DFT results

According to r2SCAN+rVV10 with HSE06 band edges, Li vacancy in LiAl(NH2)4 in P21/c (remark: further charges may be stable) has a 0–0 transition energy for electron capture starting from charge state 0 of 2.81 eV, a relaxation energy E_rel (electron capture, initial charge 0) of 1.11 eV, an avg. phonon energy (e⁻ capture at q = 0) of 90 meV, a lower bound to the Huang-Rhys S factor for electron capture at a centre in charge state 0 of 12.4, a classical barrier height Eb for radiationless electron capture at defect charge 0 of 0.65 eV and a PL peak position for radiative electron capture by the 0 charge state of 1.70 eV.

According to HSE, Al on Be's site in Be2C in Fm-3m has a (+/0) CTL above the VBM of 1.89 eV and a (+/0) CTL below the CBM of 0.02 eV.

According to r2SCAN with HSE06 band edges, bismuth on the copper site (Bi_{Cu}) in BiCuW₂O₈ in P1̄, #2 (in the growth limit that most favours this defect) (remark: further charges may be stable) has a defect formation enthalpy with the Fermi energy at midgap of 1.93 eV.

At the r²SCAN level, D019 MoIr₃ shows a volume of 14 Å^3/atom. Experimentally, it has a volume of 14.29 Å³/atom (diffraction).